Calculated properties

CuPt-ordered GaInP2 (space group R3m, #160), +1% uniaxial strain along [0001]; PET-OMat-S (machine-learned potential) (remark: without LO-TO splitting); top zone-centre optical mode: 332 cm⁻¹; vs experiment: unstrained GaInP2 (alloy, F-43m): highest zone-centre phonon 372 cm⁻¹ (infrared transmission)